Computed values

crystal	space group	case	theory	remark	result	experiment
Ge5SiN8	I-4	+6.75% shear strain between [100] and [001]	r2SCAN	-	lowest optical phonon at the zone centre (negative if imaginary) 159.0 cm⁻¹; mean electronic relative permittivity 5.187; long-wavelength refractive index (mean over directions) 2.278	-
La2Ag4MgCd	P4/mmm	-	PBE	-	volume 24.0 Å³/atom	-
TlInCs2H6	Fm-3m	-	PBEsol	-	volume 17.7 Å³/atom	-
PdNa2C2	P-3m1	-2% equibiaxial strain in (0001)	PBE	-	mean electron mass 0.23 m_e	-
Cd5Se4Te	I-4m2	-	PET-MAD-S 1.6 (machine-learned potential)	without LO-TO splitting	top optical phonon 190 cm-1	-
rock-salt HfN	Fm-3m	-	LDA	-	elastic constant C44 126.4 GPa; Poisson's ratio (Hill average) 0.261; longitudinal speed of sound in a polycrystal 6.160 km/s; transverse speed of sound in a polycrystal 3.505 km/s; elastic Debye temperature 519.5 K	C44 = 150 GPa (rock salt), Poisson's ratio = 0.28 (sound velocity), Debye temperature = 421 K (B1, calorimetric, computed per mole of metal atoms only, low-temperature specific heat)
Ti4Ta3VC8	C2/m	+2.4% uniaxial strain along [001], other dimensions held	r2SCAN	-	mean distance to the nearest neighbour 2.178 Å; shortest distance from Ta to its first shell of neighbours 2.203 Å; longest distance from Ta to its first shell of neighbours 2.227 Å	-
antiperovskite Sc3BIn	Pm-3m	-	MACE-MPA-0 (machine-learned potential)	-	energy of formation -0.42 eV/atom	-
rutile (TiO2)	-	pressurized to 7.5 GPa	PBE	-	lowest optical phonon at the zone centre (negative if imaginary) 89.43 cm⁻¹; mean electronic relative permittivity 7.891; long-wavelength refractive index (mean over directions) 2.809	TiO2 (rutile, P42/mnm) at ambient pressure: electronic permittivity = 7, refractive index = 2.71 (average)
TiSSe	-	sheet, on the lattice of SnSSe	PBE	-	computed band gap 0.35 eV	-
NiPdPtFe3	Amm2	under uniaxial strain of +1.6% in the [100] direction	SevenNet-0 (machine-learned potential)	-	energy relative to the unstrained cell 1.468 meV/atom; uniaxial stress, positive in tension 2.174 GPa	-
Pt6FeMn	P4/mmm	under uniaxial strain of +1.5% in the [110] direction	PET-OMat-S (machine-learned potential)	-	volume 15.1 Å³/atom	-
GaInN2	P-4m2	-2% equibiaxial strain in (001)	SevenNet-0 (machine-learned potential)	-	volume 13.6 Å³/atom	-
Al2Sc3N5	I4/mmm	-	PET-OMAD-S (machine-learned potential)	-	energy of formation -1.74 eV/atom	-
Ba3RuTi2O9	P4/mmm	-	revPBE	-	computed band gap 0.00 eV	-
GaBP2	P3m1	-	PBEsol	doubtful: the gap is so narrow that the bands may be inverted	mean electron mass 0.32 m_e	-